At the PBE level, a GeSiN₂O(100) slab in P2₁ (19.2 Å slab) shows an ionization energy of 6.95 eV. According to BLYP, InGa2P2As in Imm2 has a hole mass (harmonic mean over directions) of 0.101 m_e. At the LDA level, an InZrCN(110) slab in P4/mmm (9.3 Å slab) shows a density of states within about 0.2 eV of the Fermi level of 0.211 states/eV per atom. Experimentally, Mo2N (phase not stated) has a work function of 5.33 eV. According to PBE, the (10-11) surface of Mo2N in R-3m (12.2 Å film) has a work function of 3.92 eV. According to PBEsol, an InCu₃O₂(0001) slab in R-3m (6.5 Å slab) has an electron affinity of 3.92 eV. As measured, InTe (I4/mcm) has a = 8.444, c = 7.136 Å and a density of 6.29 g/cm³ (tetragonal). At the PBE level, tetragonal InTe in I4/mcm shows a lattice constant a of 8.593 Å, a lattice constant c of 7.202 Å, a density of 6.056 g/cm³, a mean distance to the nearest neighbour of 3.039 Å and a mean distance from In to its 4 nearest neighbours of 3.233 Å. According to LDA, the neutral V_P defect (next to 1 Al, 1 Ga and 2 In) in ordered In₀.₅Al₀.₂₅Ga₀.₂₅P₀.₇₅As₀.₂₅ in Amm2 (supercell size: 32 atoms) (remark: doubtful) has a net spin moment of the cell of 0.000 μB and a largest spin moment on one atom of 0.000 μB. At the r2SCAN level, a RuGeO₄(010) slab in Cmmm (6.3 Å slab) (remark: doubtful: it includes the strain energy of another functional's geometry) shows a surface energy of 1.28 J/m².